Simulation summary

Experiment gives InN (P63mc) a band gap of 0.7 eV (photoluminescence). According to PBEsol, rock-salt indium nitride (remark: doubtful: the gap is so narrow that the bands may be crossed or inverted) has a computed direct band gap of 0.922 eV.
At the PBEsol level, cubic AgCu₂Al (F4̄3m) shows a lowest zone-center optical phonon frequency (negative if imaginary) of 137.0 cm⁻¹.
According to r2SCAN, trigonal ordered Zn₀.₅Cd₀.₅Se (P3m1) ((0001)-plane biaxial strain: +1.2%) has a mh* (harmonic average over directions) of 0.306 m_0.
According to PBE, orthorhombic KLaZr₂O₆ (Amm2) has a computed band gap Eg of 3.19 eV.
According to PBE, elpasolite cesium sodium lanthanum chloride has an average volume per atom of 34.6 A^3/atom.
According to PBE, V2Mo3Ge2Si (Ibam) has a ΔEf of -0.31 eV/atom.
At the PBE0 level, SnGeHf2O8 (Cmm2) (at 4 GPa) shows a computed direct band gap of 4.924 eV.
At the HSE06@PBE level, AlAsO4 (I-4) (+1.6% biaxial strain in the (001) plane) shows a computed direct band gap of 6.342 eV.
According to PBEsol, rhombohedral Ga₆AlAs₇ (R3m) (+3% strain along the [11̄00] axis, no transverse cell relaxation) has a strain energy Es of 7.852 meV per atom and a tension-positive uniaxial stress of 3.752 GPa.
Experiment gives MgAg (Pm-3m) a volume of 17.64 Å³/atom (diffraction). At the PBE level, CsCl-type MgAg shows an average volume per atom of 18.5 A^3/atom.
According to r2SCAN, trigonal TlIn₂P₃ (P3m1) (ε_[11̄00] = +4.5%, uniaxial) (remark: doubtful: the gap is so narrow that the bands may be crossed or inverted) has a computed direct band gap of 0.024 eV.
As measured, Hf0.5Zr0.5O2 (orthorhombic Pca2_1 (ferroelectric), Pca21) has a static permittivity of 32 (film, 10 nm, 300 K, capacitance-electric field measurement). At the PBE level, HfZrO4 (P-4m2) shows a static dielectric constant of 137.9.
According to r2SCAN, monoclinic GeSi₂O₆ (C2) (ε_[001] = -1.5%, uniaxial) (remark: doubtful) has a mh* (harmonic average over directions) of 3.382 m_0.
At the PBEsol level, tetragonal ordered Ga₀.₅Al₀.₅Bi (P4̄m2) shows an average volume per atom of 32.4 A^3/atom.
At the PW91 level, alpha-quartz SiO2 (P3121) (-2.4% biaxial strain in the (0001) plane) (remark: doubtful) shows a mh* (harmonic average over directions) of 3.617 m_0.
At the WC level, hexagonal Ni₃Si₂ (P6̄m2) shows a mean density of states in a window of roughly ±0.2 eV centred on EF of 0.425 states/eV per atom.